Simulation summary

According to r2SCAN meta-GGA, the (10-10) hexagonal MoHfP surface (P-62m) has an electron work function of 3.89 eV.

According to r2SCAN meta-GGA, cubic AlNi6Mn (Fm-3m) has a net magnetic moment μ of 0.79 μ_B/atom. When Mn0.5Al0.5Ni3 (alloy, Pm-3m) is measured, the saturation moment per atom is 0.465 μB (Spontaneous magnetisation extrapolated to 0 K).